Computed values

Experimentally, SnSe (orthorhombic, Pnma) has a smallest direct gap of 1.2 eV (300 K). According to HSE06 hybrid DFT, SnSe [C2/m] has a computed least direct gap of 1.36 eV.

At the r2SCAN meta-GGA level, Cs4WO5 [C2, monoclinic] shows a computed least direct gap of 3.71 eV.

At the HSE06 hybrid DFT level, In2SnI4 [Cmmm] shows a computed least direct gap of 1.36 eV.

According to r2SCAN+D4, CdGa2Ge2Te2Br2 [P-3m1, trigonal] has a computed least direct gap of 1.07 eV.

At the HSE06 hybrid DFT level, B2O3 (boron trioxide) [C2, monoclinic] shows a computed least direct gap of 8.35 eV.

In the lab, GeSe (Pnma) shows a smallest direct gap of 1.15 eV (single crystal, room-temperature absorption). According to HSE06 hybrid DFT, orthorhombic germanium selenide has a computed least direct gap of 0.37 eV.

At the HSE06 hybrid DFT level, ordered K0.5Na0.5H [I41/amd, tetragonal] shows a computed least direct gap of 4.77 eV.

According to HSE06 hybrid DFT, RhAsS [Pca21, orthorhombic] has a computed least direct gap of 2.32 eV.

According to HSE06 hybrid DFT, Ge4Ir6As4S9 [Cmc21, orthorhombic] has a computed least direct gap of 2.09 eV.

In experiments on BN (hexagonal (layered), P63/mmc), the smallest direct gap is 6.42 eV (film, 300 K, photocurrent excitation spectroscopy). At the HSE06 hybrid DFT level, BN [P-6m2] shows a computed least direct gap of 5.56 eV.

Experimentally, V2O5 (Pmmn) has a smallest direct gap of 2.3 eV (powder, diffuse reflectance). At the HSE06 hybrid DFT level, V2O5 [Cmm2] shows a computed least direct gap of 3.41 eV.

Experiment gives TeO2 (alpha-TeO2 (paratellurite), P41212) a smallest direct gap of 3.79 eV (powder, diffuse reflectance spectroscopy). At the HSE06 hybrid DFT level, TeO2 (tellurium dioxide) [P3221, trigonal] shows a computed least direct gap of 3.85 eV.

At the r2SCAN meta-GGA level, CsGaO2 [C2/c, monoclinic] shows a computed least direct gap of 3.76 eV.

According to HSE06 hybrid DFT, LiIr(SO4)2 [C2/m, monoclinic] has a computed least direct gap of 3.66 eV and a computed band gap with spin-orbit coupling of 3.62 eV.

According to HSE06 hybrid DFT, BaCdTi2O6 [R3] has a computed least direct gap of 4.04 eV.

At the HSE06 hybrid DFT level, NaBeH3 [P212121, orthorhombic] shows a computed least direct gap of 6.48 eV, a density of 1.14 g/cm³ and an energy above competing phases of -23 meV/atom.

At the r2SCAN meta-GGA level, LuAu2ScO4 [P2/m, monoclinic] shows a computed least direct gap of 2.52 eV.

According to r2SCAN+rVV10, Li2Si4O9 (lithium tetrasilicate) [P2, monoclinic] has a computed least direct gap of 5.86 eV.

At the HSE06 hybrid DFT level, SnP2Se6 [R3, rhombohedral] shows a computed least direct gap of 1.35 eV.

At the r2SCAN meta-GGA level, WSi2N4 [P63/mmc, hexagonal] shows a computed least direct gap of 2.56 eV.

According to HSE06 hybrid DFT, NaAgRe2O8 [I-4, tetragonal] has a computed least direct gap of 3.91 eV.

According to PBE0, Cs2LuF5 [Amm2, orthorhombic] has a computed least direct gap of 9.02 eV and a density of 5.43 g/cm³.

According to HSE06 hybrid DFT, NaB2AsO6 [Fdd2, orthorhombic] has a computed least direct gap of 6.09 eV.

At the HSE06 hybrid DFT level, BaCa2Cl6 [P-31m, trigonal] shows a computed least direct gap of 7.03 eV.

According to HSE06 hybrid DFT, Pd2TeCl2 [C2/c, monoclinic] has a computed least direct gap of 1.26 eV.

At the HSE06 hybrid DFT level, CsPbSb [Imm2] shows a computed least direct gap of 0.90 eV.

At the HSE06 hybrid DFT level, Mg2Zn2Ta2O9 [P3c1, trigonal] shows a computed least direct gap of 5.41 eV.

In experiments on InBr (Cmcm), the smallest direct gap is 2.33 eV (2 K, polarised reflection). According to HSE06 hybrid DFT, InBr (indium(I) bromide) [Cmcm, orthorhombic] has a computed least direct gap of 1.87 eV.

At the HSE06 hybrid DFT level, Cu2O2S [I-4, tetragonal] shows a computed least direct gap of 2.39 eV.

According to HSE06 hybrid DFT, Li6Mg5In4Cl20 [I4/mmm, tetragonal] has a computed least direct gap of 4.49 eV.

At the HSE06 hybrid DFT level, Ga2AsSeBr [Pmn21] shows a computed least direct gap of 2.10 eV.

At the r2SCAN+rVV10 level, cubic Mg3AsBr3 shows a computed least direct gap of 2.06 eV.